Calculated properties

r2SCAN meta-GGA predicts that Ho4Mn3RuSi4 (Pm, monoclinic) (remark: 4f moments left out) has a magnetic moment of 0.00 μB/atom.
r2SCAN meta-GGA predicts that HfZr4N5 (I4/m, tetragonal) has a magnetic moment of 0.00 μB/atom.
r2SCAN+U gives Rb2VO3 (Cmcm, orthorhombic) (remark: the magnetic order is undecided) a magnetic moment of 0.17 μB/atom.
r2SCAN meta-GGA predicts that Co2AlSi2 (P-3m1) has a magnetic moment of 0.00 μB/atom.
r2SCAN meta-GGA predicts that In2GaAs3 (I-4m2) has a magnetic moment of 0.00 μB/atom.
r2SCAN meta-GGA predicts that MgZr5N6 (C2/m) has a magnetic moment of 0.00 μB/atom.
r2SCAN meta-GGA gives TbPd2Cu3 (P6/mmm, hexagonal) (remark: 4f moments left out) a magnetic moment of 0.00 μB/atom.
DFT (PBEsol) predicts that Ni3Sn4 (C2/m, monoclinic) has a magnetic moment of 0.00 μB/atom.
r2SCAN+rVV10 gives Li2TiAs2 (P-3m1, trigonal) a magnetic moment of 0.00 μB/atom.
r2SCAN meta-GGA gives CeHf7O16 (P-1) a magnetic moment of 0.00 μB/atom.
HSE06+D3 predicts that WSe2 (R3m, rhombohedral) has a magnetic moment of 0.00 μB/atom.
Experimentally, MnFe4Si3 (alloy, P63/mcm) has a saturation moment per atom of 0.9523 μB (20 K, vibrating-sample magnetometry). r2SCAN meta-GGA gives MnFe4Si3 (Amm2, orthorhombic) (remark: the magnetic order is undecided) a magnetic moment of 1.31 μB/atom.
r2SCAN meta-GGA predicts that BaMnS2 (Pnma) has a magnetic moment of 0.00 μB/atom.
r2SCAN+rVV10 gives MgRh2 (P63/mmc) a magnetic moment of 0.00 μB/atom.
HSE06 hybrid DFT predicts that Zn2Si2SbAs3 (C2, monoclinic) has a magnetic moment of 0.00 μB/atom.
r2SCAN meta-GGA gives RaTi2O5 (C2, monoclinic) a magnetic moment of 0.00 μB/atom.
r2SCAN meta-GGA predicts that RhBO3 (R-3c) has a magnetic moment of 0.00 μB/atom.
HSE06+D3 gives Bi2SnSe4 (R-3m, rhombohedral) a magnetic moment of 0.00 μB/atom.
r2SCAN+U gives CuV5O12 (C2) (remark: the magnetic order is undecided) a magnetic moment of 0.11 μB/atom.
HSE06 hybrid DFT predicts that Y2Ti3O9 (Pnma) has a magnetic moment of 0.00 μB/atom.
r2SCAN meta-GGA gives rhombohedral HoOF (remark: 4f moments left out) a magnetic moment of 0.00 μB/atom.
r2SCAN+rVV10 predicts that NdBi3S6 (P21/m, monoclinic) (remark: 4f moments left out) has a magnetic moment of 0.00 μB/atom.
HSE06 hybrid DFT predicts that V2Si2O7 (Fd-3m, cubic) (remark: the magnetic order is undecided) has a magnetic moment of 0.36 μB/atom.
r2SCAN+rVV10 predicts that Ca2Ga2SeS4 (P-3m1, trigonal) has a magnetic moment of 0.00 μB/atom.
r2SCAN meta-GGA gives Li5Ni3N3 (P-62m, hexagonal) a magnetic moment of 0.00 μB/atom.
r2SCAN+rVV10 predicts that Bi2SeS2 (R3m, rhombohedral) has a magnetic moment of 0.00 μB/atom.
r2SCAN+rVV10 predicts that Sb3O4Cl (P2/c, monoclinic) has a magnetic moment of 0.00 μB/atom.
r2SCANh predicts that BaSr4O5 (R-3m) has a magnetic moment of 0.00 μB/atom.
rev-vdW-DF2 predicts that trigonal Bi2Ge2Te5 has a magnetic moment of 0.00 μB/atom.
r2SCAN meta-GGA predicts that Cd2Ru2O7 (Fd-3m, cubic) has a magnetic moment of 0.00 μB/atom.
r2SCAN meta-GGA gives ErNi2Ge2 (I4/mmm, tetragonal) (remark: 4f moments left out) a magnetic moment of 0.00 μB/atom.
Measurements on AgCrSe2 (R3m) find a saturation moment per atom of 0.7 μB (hexagonal delafossite-type, polar R3m, single crystal, in a saturating field, pulsed-field magnetization). r2SCAN meta-GGA gives AgCrSe2 (R3m, rhombohedral) a magnetic moment of 0.00 μB/atom.